We ran DFT-PBEsol on Co<sub>3</sub>Mn (Pm-3m) ((001) biaxial strain, ε = -0.5%) (remark: doubtful) and found that its computed energy band gap is 0.00 eV.

When hexagonal mercury oxide (+1.5% biaxial strain in (0001), no Poisson relaxation) is calculated with GW (G0W0 from PBE), the computed energy band gap is 2.28 eV. In the lab, unstrained HgO (Pnma) shows a band gap of 2.19 eV (powder, photoconductivity).

We ran optB88-vdW on Al<sub>3</sub>B<sub>5</sub>N<sub>8</sub> (C2) and found that its computed energy band gap is 3.00 eV.

When HfO<sub>6</sub>Pb<sub>2</sub>Sn (Pmm2) (at the lattice parameters of Pb<sub>2</sub>TiSnO<sub>6</sub>) is calculated with DFT-HSE06, the computed energy band gap is 3.46 eV.

We ran SCAN on SnSe (tin(II) selenide) (F-43m) (remark: doubtful: so small a gap may close between the k-points) and found that its computed energy band gap is 0.02 eV. As measured, SnSe (Pnma) has a band gap of 0.9 eV (approximate).

When AgAuPd<sub>2</sub>Zn<sub>2</sub> (P-6m2) is calculated with RPBE, the computed energy band gap is 0.00 eV.

When a sheet of MoS<sub>3</sub>SeW (uniaxial ΔL/L<sub>0</sub> = +0.8% along the in-plane direction orthogonal to a shortest lattice vector) is calculated with GLLB-SC, the computed energy band gap is 2.20 eV.

When LiNbS<sub>3</sub> (R3c) is calculated with DFT-HSE06, the computed energy band gap is 1.43 eV.

When HPPb<sub>2</sub> (P3m1) is calculated with DFT-HSE06, the computed energy band gap is 0.00 eV.

We ran HSE06@PBE on Ge3Si3N8 (C2) (-1.2% biaxial strain in the (010) plane) and found that its computed energy band gap is 4.32 eV.

When C<sub>3</sub>Si<sub>3</sub>Sn<sub>2</sub>Zr<sub>2</sub> (P3m1) (at 6 GPa) is calculated with r2SCAN+rVV10, the computed energy band gap is 0.00 eV.

We ran PBE0 on AlAuSeTe (Pmm2) (at 6 GPa) (remark: doubtful: the step to a band edge, which was taken from another method's bands, may not hold here) and found that its computed energy band gap is 0.35 eV.